Simulation summary

AgRh2Ru (space group P3m1, #156), cell parameters taken from RuCo2Ag
functional: GGA-PBEsol
min. optical phonon freq. at Γ (imag. as negative): 93.38 cm⁻¹

Ba2Zn3 (space group R-3m), on the lattice of Ba2Au3
functional: GGA-PBEsol
DOS within ~0.2 eV of EF: 1.069 states/eV per atom
isotropically averaged Drude plasma energy: 2.643 eV
Drude ħω_p (ab-plane component): 2.860 eV
intraband plasma energy for polarisation parallel to the c axis: 2.144 eV
direction-averaged ρλ: 22.64 10⁻¹⁶ Ω m²
bulk resistivity × MFP, basal plane: 19.43 10⁻¹⁶ Ω m²

B4Cr (space group Immm, #71), ε_biax = +1.6% in the (001) plane
functional: r²SCAN
min. optical phonon freq. at Γ (imag. as negative): 344.5 cm⁻¹

KAs4O6Br (space group P6/mmm)
functional: GGA-PBEsol
G_Hill: 15.51 GPa
aggregate Young's modulus Y (VRH): 41.15 GPa
elastic stiffness c11: 144.5 GPa
elastic stiffness c12: 56.11 GPa
elastic stiffness c13: 7.77 GPa

Ga2AlIn4P7 (space group Imm2)
functional: HSE
average distance between In and its 4 nearest neighbours: 2.540 Å

Pt8Ta (space group I4/mmm, #139), -1.6% [100] uniaxial strain
functional: EAM (force field)
min. optical phonon freq. at Γ (imag. as negative): 74.77 cm⁻¹

AlCl6Os (space group R-3m, #166), cell parameters taken from OsTlCl6
functional: r²SCAN
net magnetic moment μ: 0.1 μB/atom

B1 NZr, ε_biax = -1.6% in the (110) plane
functional: GGA-PBEsol
electron-phonon coupling strength λ: 0.663
electronic mean free path ℓ at 300 K: 6.533 nm
experiment: unstrained NZr (Fm-3m): electron–phonon coupling constant 0.67

Zr2NbMoN4 (space group Pmm2)
functional: HSE
computed band gap: 0.0 eV

GaAl4P2As3 (space group I-4m2)
functional: LMBJ
computed band gap: 2.2 eV

As2BiCsZn4 (space group P4/mmm, #123), +2% [001] uniaxial strain
functional: PET-OMat-S (machine-learned potential)
remark: without LO-TO splitting
top zone-centre optical mode: 202 cm⁻¹

HgPb2S5Sn2 (space group R-3m, #166)
functional: r²SCAN
remark: without LO-TO splitting
top zone-centre optical mode: 239 cm⁻¹

Nb6TiZr2 (space group Fmmm, #69), under 9 GPa pressure
functional: r²SCAN
remark: without LO-TO splitting
top zone-centre optical mode: 202 cm⁻¹

Au2CaGa2Sr (space group P-3m1, #164), +1.5% [1-100] uniaxial strain
functional: LAK
computed band gap: 0.0 eV

BiLaMnO6 (space group P312, #149)
functional: DFT-LDA
remark: not the ground state
maximum site-projected spin moment: 2.755 μ_B

Au4Ag2ZnCd (space group I4/mmm)
functional: HSE
remark: without LO-TO splitting
top zone-centre optical mode: 154 cm⁻¹

LuNaS2 (space group R-3m, #166), ε_biax = -3% in the (0001) plane
functional: PET-MAD-S 1.6 (machine-learned potential)
volume: 21 A^3/atom
experiment: unstrained LuNaS2 (R-3m): volume 21.69 Å³/atom (300 K, diffraction)

AgNb2 (space group P4/nmm, #129)
functional: MACE-MPA-0 (machine-learned potential)
volume: 18 A^3/atom

Ba3S2Te (space group P-3m1, #164)
functional: GGA-PBEsol
ΔHf: -2.0 eV/atom

CaLaRu2Sn2 (space group P4mm, #99), ε_biax = +4.5% in the (001) plane
functional: r2SCAN+SOC
DOS within ~0.2 eV of EF: 0.551 states/eV per atom
strain energy: 52.94 meV atom⁻¹
⟨σ∥⟩ (tension positive): 7.268 GPa

Mo5Ta (space group Cmmm, #65)
functional: r²SCAN
volume: 16 A^3/atom

Cu2GeMgSe4 (space group I-4, #82)
functional: HLE17
directionally averaged hole effective mass (harmonic mean): 0.449 m_0

BiLi2Rb4Sb (space group Amm2, #38), +3% [001] uniaxial strain
functional: GGA-PBEsol
volume: 40 A^3/atom

NaO2Rb (space group Imm2, #44)
functional: MS-PBEl
computed band gap: 2.4 eV

S2Se4Sn3 (space group Cm, #8), +1.5% biaxial strain in (001), no Poisson relaxation
functional: rVV10
min. optical phonon freq. at Γ (imag. as negative): 46.52 cm⁻¹

P3Y2Zr (space group I4/mmm, #139)
functional: PET-OMAD-S (machine-learned potential)
bulk modulus: 96 GPa

Sr2HfO4 (space group Pbam), -1.5% biaxial strain in the (001) plane
functional: HSE
min. optical phonon freq. at Γ (imag. as negative): 62.47 cm⁻¹

AlW (space group Fd-3m, #227)
functional: HSE
DOS within ~0.4 eV of EF: 0.219 states/eV per atom

ScSiZr2 (space group I-4m2, #119), cell parameters taken from ScZr2Al
functional: GGA-PBEsol
min. optical phonon freq. at Γ (imag. as negative): 121.9 cm⁻¹

TaNi2 (space group Immm)
functional: GGA-PBEsol
DOS within ~0.2 eV of EF: 0.446 states/eV per atom
average electron speed at the Fermi level: 4.106 10⁵ m/s
G_Hill: 84.86 GPa
aggregate Young's modulus Y (VRH): 227.3 GPa
Hill-averaged Poisson ratio: 0.339
polycrystalline longitudinal elastic wave velocity vl: 5.192 km s⁻¹

KNaCa2F2Br4 (space group Amm2)
functional: GGA-PBEsol
total (electronic + ionic) dielectric constant: 7

As6PbSn5 (space group Cm, #8)
functional: HSE06+D3(BJ)
remark: doubtful: the gap is so narrow that the bands may be inverted
directionally averaged hole effective mass (harmonic mean): 0.301 m_0